Computed values

ZrMo3Te8 (space group Pm) (+1.2% uniaxial strain along [001]) was studied in rVV10, where its unit-cell parameter a equals 6.633 Å, its length of lattice vector b equals 3.573 Å, its c-axis lattice parameter equals 13.91 Å, its ρ_calc equals 7.069 g/cm^3, its mean nearest-neighbor separation equals 2.806 Å and its shortest Mo–neighbor distance in the first coordination shell equals 2.742 Å.
CoAgO₂ (space group P4/mmm, #123) was studied in GGA-PBE (remark: not the ground state), where its unit-cell parameter a equals 3.073 Å, its c-axis lattice parameter equals 4.875 Å, its ρ_calc equals 7.173 g/cm^3, its mean nearest-neighbor separation equals 2.173 Å, its shortest Ag–neighbor distance in the first coordination shell equals 2.173 Å and its maximum first-shell Ag–neighbour separation r_max equals 2.438 Å.
Within PBE+D3(BJ), Mo₂Nb₂S₃Se₅ (space group P3m1, #156) is found to have a formation energy of -0.9 eV atom⁻¹.
Within GGA-PBE, CoPt3GeSi3 (space group Pm) is found to have a lowest optical-branch frequency at the BZ center (negative for an imaginary mode) of 55.54 1/cm.
Al₂GaP₃ (space group P3m1, #156) was studied in revPBE, where its calculated minimum vertical band gap equals 2.173 eV.
Nb₂ScLiO₆ (space group P4/mmm, #123) was studied in AM05, where its mean density of states in a window of roughly ±0.2 eV centred on E_F equals 0.527 states/eV per atom.
V (space group Im3̄m, #229) (at 7.5 GPa) was studied in SCAN, where its volume equals 13 Å3/atom. As measured, V (Im-3m) at ambient pressure has a volume of 13.86 Å³/atom (diffraction).
Within GGA-PBE, Zr₂LaKO₆ (space group Pmma, #51) (+1.5% biaxial strain in the (001) plane) (remark: doubtful) is found to have a reciprocal of the direction-averaged inverse hole effective mass of 2.361 mₑ.
Within LDA (VWN), PdMnLa (space group Imma, #74) (on the lattice of LaMnCo) is found to have a net magnetization of 0.9 μB per atom.
AlBN₂ (space group P3m1, #156) (+1.5% biaxial strain in the (0001) plane) was studied in GLLB-SC (remark: doubtful), where its m_e* equals 1.12 mₑ.
Na₂ReCl₆ (space group R3̄, #148) (on the lattice of ReAg2Cl6) was studied in optB86b-vdW, where its net magnetization equals 0.3 μB per atom.
Within GGA-PBE, zinc-blende GaN (space group F4̄3m, #216) (+0.75% uniaxial strain along [111]) is found to have a lowest optical-branch frequency at the BZ center (negative for an imaginary mode) of 505.1 1/cm, an orientationally averaged electronic relative permittivity ε_r,∞ of 6.178 and a directionally averaged long-wavelength refractive index of 2.486. When unstrained GaN (zinc blende, F-43m) is measured, the electronic permittivity is 5.35 (single crystal, 300 K) and the refractive index is 2.3 (infrared).